Simulation summary

Calculations on InGaAlVAs4 (Pm) (+1.6% uniaxial strain along [100]) with r²SCAN+D3(BJ) yield a largest spin moment on one atom of 1.915 μB, an energy relative to the unstrained cell of 1.629 meV/atom and a uniaxial stress, positive in tension of 1.370 GPa. Calculations on tetragonal TiMo₅Si₄ (P4/mmm) with MACE-MPA-0 (machine-learned potential) (remark: without LO-TO splitting) yield a top optical phonon of 291 cm⁻¹. Calculations on tetragonal TiPtZn (P4mm) with r2SCAN yield a resistivity at 300 K of 39.7 μΩ cm. With HSEsol, we obtain for Ti2AgPdGa2 (P-6m2) (at 12 GPa) a lowest optical phonon at the zone centre (negative if imaginary) of 84.45 cm⁻¹. Calculations on orthorhombic LiMgTlO₃ (Imm2) with r2SCAN yield a mean electron mass of 0.27 electron masses. Experimentally, CaAuP (P63/mmc) has a volume of 20.47 Å³/atom (diffraction). Calculations on hexagonal CaAuP (P6₃/mmc) with r2SCAN yield a volume of 20.8 Å³ per atom. With HSE06, we obtain for Mg5S4Te (I-4m2) a lattice constant a of 4.137 Å, a lattice constant c of 28.77 Å, a density of 2.546 g/cm³, a mean distance to the nearest neighbour of 2.497 Å, a shortest distance from Te to its first shell of neighbours of 2.731 Å and a longest distance from Te to its first shell of neighbours of 2.731 Å. Calculations on orthorhombic CdMgS₂ (Pmn2₁) with PBEsol yield a volume of 23.6 Å³ per atom. Calculations on AlB2N3 (P-4m2) (at 1.5 GPa) with PET-OMat-S (machine-learned potential) yield a volume of 7.3 Å³ per atom. Calculations on NbV2Al3 (C2/m) with r2SCAN yield a density of states within about 0.4 eV of the Fermi level of 0.616 states/eV per atom, a highest zone-centre vibration of the computed cell of 372.2 cm⁻¹ and an energy of mixing from VAl and NbAl in the Cmmm structure of 5.203 meV/atom. Calculations on tetragonal CuAlSiSe₄ (I-4) with HSE12 (remark: without LO-TO splitting) yield a top optical phonon of 434 cm⁻¹. Calculations on Ta3Nb (Cmcm) with PBEsol (remark: without LO-TO splitting) yield a top optical phonon of 195 cm⁻¹.